Computed values

BaSnS2 (P21/c) / PBEsol, at 300 K with vibrations / V(300 K) from PBEsol including phonons: 29.64 A^3/atom [lab value: volume 28.57 Å³/atom (diffraction)]
Lu3Sb5O12 (I-43m) / r²SCANh / cell volume per atom: 15.1 A^3/atom
NbVS4Cl4 (C2) / r²SCAN+rVV10 / formation energy per atom: -1.17 eV per atom
ZnBe2Se3 (Cmc21) / HSE06 / calculated band-gap energy: 3.95 eV